Computed values

According to PBE+D3(BJ), WMoS2Te2 (P-6m2) (-1% uniaxial strain along [0001]) has a lattice constant a of 3.318 Å, a c-axis lattice parameter of 12.74 Å, a mass per unit volume of 8.191 g/cm3, an average distance from each atom to its closest neighbor of 2.570 Å, a minimum distance from W to its nearest neighbors of 2.701 Å and a first-shell W bond distance (max.) of 2.701 Å. At the PBE level, Ni3Al4 (C2/m) (-0.5% uniaxial strain along [001]) shows a lattice constant a of 11.46 Å, a lattice parameter b of 3.888 Å, a c-axis lattice parameter of 4.776 Å, a mass per unit volume of 4.656 g/cm3, an average distance from each atom to its closest neighbor of 2.415 Å and a minimum distance from Ni to its nearest neighbors of 2.405 Å. According to PBEsol, Nb2Zr3O10 (R-3m) (at 2 GPa) has a lattice constant a of 3.549 Å, a c-axis lattice parameter of 43.17 Å, a mass per unit volume of 6.553 g/cm3, an average distance from each atom to its closest neighbor of 2.148 Å and an avg. NN distance at the Nb site (8 neighbors) of 2.143 Å. At the rVV10 level, monoclinic ordered W₀.₅Mo₀.₅Te₂ (P2₁/m) ((001) in-plane biaxial strain of +2.4%) shows a lattice constant a of 6.542 Å, a lattice parameter b of 3.646 Å, a c-axis lattice parameter of 13.78 Å, a mass per unit volume of 7.988 g/cm3, an average distance from each atom to its closest neighbor of 2.792 Å and a minimum distance from Te to its nearest neighbors of 2.741 Å. According to PBE, hexagonal LuBe₂N₂Cl (P-6m2) has a lattice constant a of 3.090 Å, a c-axis lattice parameter of 8.352 Å, a mass per unit volume of 6.168 g/cm3 and an average distance from each atom to its closest neighbor of 1.993 Å. At the PBE level, trigonal MoZrN₂ (P-3m1) (+1% uniaxial strain parallel to [1-100]) shows a lattice constant a of 2.992 Å, a c-axis lattice parameter of 5.836 Å, a mass per unit volume of 7.947 g/cm3, an average distance from each atom to its closest neighbor of 2.233 Å, a minimum distance from Zr to its nearest neighbors of 2.306 Å and a first-shell Zr bond distance (max.) of 2.309 Å. According to r2SCAN, orthorhombic Al₈CuRuMo₂ (Pmm2) has a lattice constant a of 2.781 Å, a lattice parameter b of 4.375 Å, a c-axis lattice parameter of 17.46 Å, a mass per unit volume of 4.472 g/cm3, an average distance from each atom to its closest neighbor of 2.566 Å and a minimum distance from Ru to its nearest neighbors of 2.490 Å. In experiments on unstrained WC (P-6m2), the density is 15.7 g/cm³ (pore-free). In experiments on unstrained WC (hexagonal, P-6m2), a = 2.9, c = 2.8 Å. At the PBEsol level, hexagonal tungsten carbide ((0001) in-plane biaxial strain of -3%) shows a lattice constant a of 2.814 Å, a c-axis lattice parameter of 2.865 Å, a mass per unit volume of 16.55 g/cm3, an average distance from each atom to its closest neighbor of 2.166 Å, a minimum distance from W to its nearest neighbors of 2.166 Å and a first-shell W bond distance (max.) of 2.166 Å. According to PBEsol, LiCu4PAs2 (P4/mmm) (at 4 GPa) has a lattice constant a of 3.670 Å, a c-axis lattice parameter of 10.60 Å, a mass per unit volume of 5.138 g/cm3, an average distance from each atom to its closest neighbor of 2.327 Å, a first-shell As bond distance (max.) of 2.397 Å and a volumetric strain of -6.359 %. In the lab, LuTaO4 (M'-type fergusonite, P2/a, P2/c) shows a = 5.237, b = 5.424, c = 5.058 Å (ceramic, P2/a setting, powder XRD, on the paper's own axes). In the lab, unstrained LuTaO4 (phase not stated) shows a density of 9.75 g/cm³. According to PBEsol, M'-type lutetium tantalate (+1% uniaxial strain parallel to [010]) has a lattice constant a of 5.047 Å, a lattice parameter b of 5.439 Å, a c-axis lattice parameter of 5.219 Å, a mass per unit volume of 9.792 g/cm3, an average distance from each atom to its closest neighbor of 1.971 Å and a minimum distance from Lu to its nearest neighbors of 2.230 Å. According to PBE, orthorhombic ordered Hf₀.₂Ti₀.₈N (Immm) (under 12 GPa) has a lattice constant a of 3.011 Å, a lattice parameter b of 4.264 Å, a c-axis lattice parameter of 15.06 Å, a mass per unit volume of 7.556 g/cm3, an average distance from each atom to its closest neighbor of 2.104 Å and a minimum distance from N to its nearest neighbors of 2.091 Å. According to PBE+D3(BJ), monoclinic SnHfSe₄ (P2/m) (under 4 GPa) has a lattice constant a of 5.720 Å, a lattice parameter b of 3.694 Å, a c-axis lattice parameter of 6.543 Å, a mass per unit volume of 7.365 g/cm3 and an average distance from each atom to its closest neighbor of 2.658 Å. At the PBE level, orthorhombic Ti₂ZrN₃ (Immm) ((010) in-plane biaxial strain of +0.5%) shows a lattice constant a of 3.108 Å, a lattice parameter b of 4.381 Å, a c-axis lattice parameter of 9.333 Å, a mass per unit volume of 5.984 g/cm3, an average distance from each atom to its closest neighbor of 2.144 Å and a minimum distance from Zr to its nearest neighbors of 2.190 Å. In experiments on CuAlO2 (rhombohedral, R-3m) at ambient pressure, the density is 5.104 g/cm³ (X-ray). At the PBE level, rhombohedral copper aluminum oxide (CuAlO₂) (R3m) (under 4.5 GPa) shows a lattice constant a of 2.815 Å, a c-axis lattice parameter of 16.83 Å, a mass per unit volume of 5.286 g/cm3, an average distance from each atom to its closest neighbor of 1.904 Å and an avg. NN distance at the Cu site (4 neighbors) of 2.242 Å. When unstrained ZnS (16-layer polytype, P63mc) is measured, a = 3.82, c = 50.08 Å (diffraction). When unstrained ZnS (phase not stated) is measured, the density is 4.09 g/cm³ (Irtran 2). At the PBEsol level, hexagonal zinc sulfide (ZnS) (P6₃mc) ((11-20) in-plane biaxial strain of +1.6%) shows a lattice constant a of 3.822 Å, a c-axis lattice parameter of 50.30 Å, a mass per unit volume of 4.126 g/cm3, an average distance from each atom to its closest neighbor of 2.330 Å, a minimum distance from Zn to its nearest neighbors of 2.330 Å and a first-shell Zn bond distance (max.) of 2.346 Å. According to PBE, trigonal ordered Ga₀.₁₂₅Al₀.₈₇₅N (P3m1) (under 1.5 GPa) has a lattice constant a of 3.132 Å, a c-axis lattice parameter of 20.14 Å, a mass per unit volume of 3.599 g/cm3, an average distance from each atom to its closest neighbor of 1.904 Å, a minimum distance from Ga to its nearest neighbors of 1.931 Å and a first-shell Ga bond distance (max.) of 1.984 Å. According to LDA, monoclinic SnGe₃Si₂N₈ (Pm) has a lattice constant a of 7.859 Å, a lattice parameter b of 3.056 Å, a c-axis lattice parameter of 8.015 Å, a mass per unit volume of 4.987 g/cm3, an average distance from each atom to its closest neighbor of 1.788 Å and a lattice angle β of the conventional cell of 119.1 °. According to PBEsol, tetragonal PtCo₄Fe₅ (P4/mmm) has a lattice constant a of 2.753 Å, a c-axis lattice parameter of 15.11 Å, a mass per unit volume of 10.29 g/cm3 and an average distance from each atom to its closest neighbor of 2.439 Å. According to PBEsol, monoclinic AlGaInP₃ (Cm) (+0.5% uniaxial strain parallel to [010]) has a lattice constant a of 13.10 Å, a lattice parameter b of 3.969 Å, a c-axis lattice parameter of 5.583 Å, a mass per unit volume of 3.850 g/cm3, an average distance from each atom to its closest neighbor of 2.386 Å and a minimum distance from In to its nearest neighbors of 2.520 Å. At the PBEsol level, rhombohedral ordered Cs₀.₅K₀.₅Cl (R-3m) (under 4 GPa) shows a lattice constant a of 4.326 Å, a c-axis lattice parameter of 22.29 Å, a mass per unit volume of 3.350 g/cm3, an average distance from each atom to its closest neighbor of 3.051 Å, a minimum distance from Cs to its nearest neighbors of 3.252 Å and a first-shell Cs bond distance (max.) of 3.252 Å. At the PBEsol level, Na4AgAlSn2 (C2/m) (-1% uniaxial strain along [001]) shows a lattice constant a of 7.865 Å, a lattice parameter b of 9.561 Å, a c-axis lattice parameter of 5.498 Å, a mass per unit volume of 3.732 g/cm3, an average distance from each atom to its closest neighbor of 2.959 Å and a minimum distance from Ag to its nearest neighbors of 2.749 Å. Experimentally, CdTe (F-43m) has a density of 5.854 g/cm³ (given as specific gravity). At the PBEsol level, rocksalt cadmium telluride (Fm-3m) shows a lattice constant a of 5.985 Å, a mass per unit volume of 7.436 g/cm3, an average distance from each atom to its closest neighbor of 2.993 Å and a min. NN distance for Cd of 2.993 Å. According to PBEsol, orthorhombic WTi (Cmmm) ((001) in-plane biaxial strain of +1%) has a lattice constant a of 3.172 Å, a lattice parameter b of 4.564 Å, a c-axis lattice parameter of 4.358 Å, a mass per unit volume of 12.20 g/cm3, an average distance from each atom to its closest neighbor of 2.695 Å and a minimum distance from Ti to its nearest neighbors of 2.695 Å. In the lab, unstrained Fe2O3 (hematite, R-3c) shows a density of 5.26 g/cm³ (specific gravity). According to PBEsol, rhombohedral ferric oxide (Fe₂O₃) (R-3c) ((0001) in-plane biaxial strain of +3%) has a lattice constant a of 4.853 Å, a c-axis lattice parameter of 12.75 Å, a mass per unit volume of 6.117 g/cm3, an average distance from each atom to its closest neighbor of 1.894 Å, a minimum distance from Fe to its nearest neighbors of 1.894 Å and a first-shell Fe bond distance (max.) of 1.953 Å.